crystal	space group	method	remark	result	experiment
TaO2	Pa-3	LDA	-	theoretical density 11.36 g/cm^3; average nearest-neighbor distance ⟨dNN⟩ 2.041 angstrom; lattice parameter along the a axis 4.993 angstrom; average distance from the Ta site to its 6 nearest neighbors 2.041 angstrom	TaO2 (phase not stated): density 10 g/cm³ (tetragonal)
cubic PbZrO₃	-	r2SCAN	-	theoretical density 7.982 g/cm^3; average nearest-neighbor distance ⟨dNN⟩ 2.253 angstrom; lattice parameter along the a axis 4.162 angstrom; shortest Pb nearest-neighbor distance 2.943 angstrom	density 7.9826 g/cm³ (cubic perovskite, 520 K, X-ray density from lattice constant), a = 4.16 Å (cubic perovskite, paraelectric, 523 K)
In4S3Te3	P2/m	PBE+D3(BJ)	-	theoretical density 5.923 g/cm^3; average nearest-neighbor distance ⟨dNN⟩ 2.689 angstrom; lattice parameter along the a axis 7.036 angstrom; cell parameter along the b axis 3.969 angstrom; length of lattice vector c 9.577 angstrom; interaxial angle β in the conventional cell 100.5 deg	-
Sr2ScMnO5F	Pmmm	PBEsol	not the ground state	theoretical density 5.112 g/cm^3; average nearest-neighbor distance ⟨dNN⟩ 2.069 angstrom; lattice parameter along the a axis 3.935 angstrom; cell parameter along the b axis 3.943 angstrom; length of lattice vector c 7.832 angstrom; average distance from the Sc site to its 6 nearest neighbors 2.003 angstrom	-
PtPdSi	F4̄3m	PBEsol	-	theoretical density 10.92 g/cm^3; average nearest-neighbor distance ⟨dNN⟩ 2.534 angstrom; lattice parameter along the a axis 5.852 angstrom; average distance from the Pd site to its 8 nearest neighbors 2.534 angstrom	-
ordered Hf₀.₂₅Zr₀.₇₅Se₂	Cmmm	PBEsol	-	theoretical density 6.655 g/cm^3; average nearest-neighbor distance ⟨dNN⟩ 2.745 angstrom; lattice parameter along the a axis 8.296 angstrom; cell parameter along the b axis 13.24 angstrom; length of lattice vector c 4.924 angstrom; average distance from the Se site to its 4 nearest neighbors 2.818 angstrom	-
rutile MoO2	P42/mnm	LDA	-	theoretical density 6.669 g/cm^3; average nearest-neighbor distance ⟨dNN⟩ 1.944 angstrom; lattice parameter along the a axis 4.879 angstrom; length of lattice vector c 2.676 angstrom; average distance from the Mo site to its 6 nearest neighbors 1.991 angstrom	a = 4.847, c = 2.814 Å (diffraction); MoO2 (P21/c): density 6470 kg/m³ (298 K)
Ti₂WAl₅	Pmm2	PBEsol	-	theoretical density 5.592 g/cm^3; average nearest-neighbor distance ⟨dNN⟩ 2.701 angstrom; lattice parameter along the a axis 3.833 angstrom; cell parameter along the b axis 4.049 angstrom; length of lattice vector c 7.929 angstrom; average distance from the W site to its 12 nearest neighbors 2.773 angstrom	-
La₂PbZrO₆	R32	PBEsol	-	theoretical density 6.564 g/cm^3; average nearest-neighbor distance ⟨dNN⟩ 2.174 angstrom; lattice parameter along the a axis 6.191 angstrom; length of lattice vector c 15.37 angstrom; average distance from the La site to its 6 nearest neighbors 2.398 angstrom	-
bcc Sb	-	PBE	doubtful	theoretical density 7.480 g/cm^3	Sb (A7, R-3m): density 6.62 g/cm³
NbP	P6₃/mmc	PBEsol	-	theoretical density 6.502 g/cm^3; average nearest-neighbor distance ⟨dNN⟩ 2.491 angstrom; lattice parameter along the a axis 3.467 angstrom; length of lattice vector c 12.15 angstrom; average distance from the Nb site to its 6 nearest neighbors 2.514 angstrom	NbP (tetragonal, I41md): density 6.5 g/cm³ (298 K)
ordered TiSi₀.₂₅Ge₀.₇₅	Pmm2	PBEsol	-	theoretical density 5.297 g/cm^3; average nearest-neighbor distance ⟨dNN⟩ 2.577 angstrom; lattice parameter along the a axis 3.507 angstrom; cell parameter along the b axis 6.448 angstrom; length of lattice vector c 6.065 angstrom; average distance from the Ti site to its 10 nearest neighbors 2.894 angstrom	-
beta-Si₃N₄	-	PBEsol	-	theoretical density 3.151 g/cm^3; average nearest-neighbor distance ⟨dNN⟩ 1.741 angstrom; lattice parameter along the a axis 7.648 angstrom; length of lattice vector c 2.919 angstrom; average distance from the Si site to its 4 nearest neighbors 1.744 angstrom	density 3200 kg/m³ (β), a = 7.586, c = 2.902 Å (β)
LuSc₂F₉	Cmmm	PBEsol	-	theoretical density 3.493 g/cm^3; average nearest-neighbor distance ⟨dNN⟩ 2.022 angstrom; lattice parameter along the a axis 5.794 angstrom; cell parameter along the b axis 17.39 angstrom; length of lattice vector c 4.115 angstrom; average distance from the Lu site to its 6 nearest neighbors 2.107 angstrom	-
TiMo	Pm-3m	PBEsol	-	theoretical density 7.820 g/cm^3; average nearest-neighbor distance ⟨dNN⟩ 2.707 angstrom; lattice parameter along the a axis 3.126 angstrom; average distance from the Ti site to its 8 nearest neighbors 2.707 angstrom	-
PtFeCo3Ni3	P4mm	PBEsol	-	theoretical density 11.23 g/cm^3; average nearest-neighbor distance ⟨dNN⟩ 2.476 angstrom; lattice parameter along the a axis 3.555 angstrom; length of lattice vector c 7.062 angstrom; average distance from the Pt site to its 12 nearest neighbors 2.535 angstrom	-